DFT results

vdW-DF3-opt2 run on fluorite-type BaF2 (remark: without LO-TO splitting) finished: highest Γ-point phonon frequency = 245 cm⁻¹ [measured: highest zone-centre phonon = 240.9 cm⁻¹ (fluorite, single crystal, 300 K, Raman spectroscopy)]
vdW-DF3-opt2 run on scheelite SrWO4 (I41/a) (remark: without LO-TO splitting) finished: highest Γ-point phonon frequency = 910 cm⁻¹ [measured: highest zone-centre phonon = 921 cm⁻¹ (room-temperature Raman scattering)]
PET-MAD, harmonic, on a structure that the potential relaxed and DFT didn't run on RbClO3 (R3m) (remark: without LO-TO splitting) finished: highest Γ-point phonon frequency = 935 cm⁻¹
AM05 run on stibnite-type Bi2S3 (remark: without LO-TO splitting) finished: highest Γ-point phonon frequency = 292 cm⁻¹
r²SCAN+D3 run on portlandite (Ca(OH)2) (remark: without LO-TO splitting) finished: highest Γ-point phonon frequency = 3805 cm⁻¹ [measured: highest zone-centre phonon = 3620 cm⁻¹ (Raman spectroscopy)]
LAK run on B1 NbC (remark: without LO-TO splitting) finished: highest Γ-point phonon frequency = 502 cm⁻¹ [measured: zone-centre TO phonon = 17 THz (zone-centre optical mode, TO and LO not distinguished)]
PET-OMat, harmonic, on a structure that the potential relaxed and DFT didn't run on β-Cs2SO4 (remark: without LO-TO splitting) finished: highest Γ-point phonon frequency = 1067 cm⁻¹
rVV10 run on delafossite CuFeO2 (R-3m) (remark: without LO-TO splitting) finished: highest Γ-point phonon frequency = 648 cm⁻¹ [measured: highest zone-centre phonon = 692 cm⁻¹ (delafossite 3R rhombohedral, single crystal, 300 K, polarized micro-Raman)]
r²SCAN+D4 run on YAG (Y3Al5O12) (remark: without LO-TO splitting) finished: highest Γ-point phonon frequency = 874 cm⁻¹ [measured: highest zone-centre phonon = 857 cm⁻¹ (garnet, powder, 300 K, Raman spectroscopy)]
MS2 run on cubic Cs2NaFeCl6 (remark: without LO-TO splitting) finished: highest Γ-point phonon frequency = 284 cm⁻¹ [measured: highest zone-centre phonon = 299.7 cm⁻¹ (single crystal, 110 K, polarised Raman scattering)]
PBEsol run on MgO (Fm-3m) (remark: without LO-TO splitting) finished: highest Γ-point phonon frequency = 387 cm⁻¹ [measured: highest zone-centre phonon = 396 cm⁻¹ (rocksalt, single crystal, 300 K, infrared spectroscopic ellipsometry)]
r²SCAN+rVV10 run on γ-CuI (F-43m) (remark: without LO-TO splitting) finished: highest Γ-point phonon frequency = 138 cm⁻¹ [measured: highest zone-centre phonon = 133.3 cm⁻¹ (zinc blende (gamma), single crystal, 10 K, first-order Raman scattering)]